## orthorhombic Mg1 Ni2 Si2 [Cmcm, orthorhombic]
PBEsol results
density of states within about 0.4 eV of the Fermi level: 0.351 states/eV per atom

## NiAs-type MoN [P63/mmc], +1.8% shear strain between [11-20] and [1-100]
PET-MAD-S 1.6 (machine-learned potential) results
energy relative to the unstrained cell: 1.134 meV/atom
shear stress: 2.068 GPa

## monoclinic Li5 Pt1 [C2/m, monoclinic]
r2SCAN results
density of states within about 0.2 eV of the Fermi level: 0.363 states/eV per atom

## La2NiZnO6 [C2/m]
r2SCAN results
remark: doubtful: it includes the strain energy of another functional's geometry
formation energy: -2.59 eV/atom

## orthorhombic Ge1 Hf2 Si2 W1 [Cmmm, orthorhombic]
PBEsol results
remark: doubtful: it relaxed to a cell whose proportions differ from the given one's by over 8%
lowest optical phonon at the zone centre (negative if imaginary): 44.40 cm⁻¹

## Pd2NiIn [P4/mmm]
r²SCAN+SOC results
density of states within about 0.2 eV of the Fermi level: 0.687 states/eV per atom
largest spin moment on one atom: 0.609 μB
largest orbital moment on one atom, in size: 0.054 μB

## monoclinic SiO2 (silicon dioxide) [P2_1/c, monoclinic]
r2SCAN results
volume: 12.8 Å³/atom
observed: SiO2 (P3221): volume = 12.58 Å³/atom (298 K, diffraction)

## tetragonal Cu3 Rh1 Sc4 [P4/mmm, tetragonal]
r2SCAN results
bulk modulus: 106 GPa

## VRh [Pmma], on the lattice of TaRh
optB88-vdW results
density of states within about 0.4 eV of the Fermi level: 1.421 states/eV per atom

## rhombohedral COS (carbon oxysulfide) [R3m, rhombohedral], external pressure of 6 GPa
DD-r²SCANH results
theoretical smallest direct gap: 6.935 eV

## ZnHgSe2 [P-4m2]
PBEsol results
lowest optical phonon at the zone centre (negative if imaginary): 18.71 cm⁻¹

## orthorhombic Co2 Fe1 Mn1 Pb2 [Pmc2_1, orthorhombic]
PBEsol results
volume: 15.2 Å³/atom